Calculated properties

Formula	Symmetry	Case	observed	Theory	Remark	Result
ordered Mo0.5W0.5O3	P4mm	-1% biaxial strain in the (001) plane	-	r²SCAN	-	volume 14.0 Å³/atom
Ti2Al	Cmcm	-	-	HSE	-	theoretical band gap 0.00 eV
YTaN2O	Fmmm	-	-	r²SCAN	-	hole mass (harmonic mean over directions) 0.360 m_e
cesium hexachloroantimonate(V)	R-3m	-	-	GGA-PBEsol	-	theoretical band gap 1.59 eV
NbTi2SSe5	P3m1	-	-	vdW-DF	-	density of states within about 0.2 eV of the Fermi level 0.421 states/eV per atom
C2ZnN2	I-42d	at 8 GPa	-	HSE06+D3	-	theoretical smallest direct gap 6.561 eV
Ta2RhTe6	C2/m	-	-	GGA-PBEsol	-	density of states within about 0.2 eV of the Fermi level 0.539 states/eV per atom
Mn3Sb	Cmcm	on the lattice of Mn3As	-	r²SCAN	-	theoretical band gap 0.00 eV
BaMnSb2	P4/nmm	on the lattice of SrMnSb2	BaMnSb2 (I4/mmm): ordered moment = 3.95 μB (for Mn, at 4 K, by neutron diffraction, on a single crystal)	HSE	-	largest spin moment on one atom 4.413 μB
Fe2CoPt8	C2/m	-	-	SevenNet-l3i5 (machine-learned potential)	doubtful: it relaxed to a cell whose proportions differ from the given one's by over 8%	shear modulus (Hill average) 70.43 GPa; Young's modulus (Hill average) 194.6 GPa; Poisson's ratio (Hill average) 0.381; longitudinal speed of sound in a polycrystal 4.498 km/s; transverse speed of sound in a polycrystal 1.969 km/s; elastic Debye temperature 272.2 K
Pb3Mg2S5	R3m	-	-	HSE	-	theoretical band gap 2.07 eV
HfTa2SiC4	P3m1	-	-	PET-MAD-S 1.6 (machine-learned potential)	-	energy of formation -0.20 eV/atom
TaWZr2S8	P3m1	-	-	rVV10	-	volume 21.1 Å³/atom
MnFe8Ni3	Pmmm	at 7.5 GPa	-	r²SCAN	-	longest distance from Ni to its first shell of neighbours 2.460 Å; change in volume -3.773 %
SnHg3S4	P-43m	-	-	HISS	-	theoretical smallest direct gap 1.823 eV; hole mass (harmonic mean over directions) 0.921 m_e
CdMnOS	Pmmn	spins up-up-down-down	-	WC	-	net moment 0.00 μB/atom